Calculations on LaGaAs (I-4m2) (-1% biaxial strain in the (100) plane) with PET-OMat-S (machine-learned potential) yield a volume of 24.0 Å³/atom. Experimentally, InN (P63mc) has a volume of 15.39 Å³/atom (diffraction). Calculations on InN (F-43m) with GGA-PBEsol yield a volume of 15.4 Å³/atom. Measurements on CaO (Fm-3m) find a highest zone-centre phonon of 311 cm⁻¹. With GGA-PBE, we obtain for B1 calcium oxide (remark: without LO-TO splitting) a highest zone-center phonon frequency of 259 cm-1. With GGA-PBEsol, we obtain for orthorhombic Nb2Hf3Ti2C7 (#44) (+1.5% biaxial strain in the (001) plane) a theoretical band gap of 0.00 eV. Calculations on monoclinic B3N2P (#8) (-1.2% uniaxial strain along [010]) with GFN1-xTB (tight binding) yield an energy relative to the unstrained cell of 2.008 meV/atom and a uniaxial stress, positive in tension of -6.946 GPa. With HSE06 hybrid DFT, we obtain for a two-dimensional crystal of ordered ZrSe1.5Te0.5 an ionization energy of 6.08 eV. Calculations on Al2AsSb (R3m) with PBE+D3(BJ) yield a formation energy of -0.21 eV/atom. Calculations on a two-dimensional crystal of SnGeSeTe (+1.6% uniaxial strain along a shortest lattice vector, other dimensions held) with HSE06@PBE (remark: doubtful) yield an electron affinity of 3.13 eV.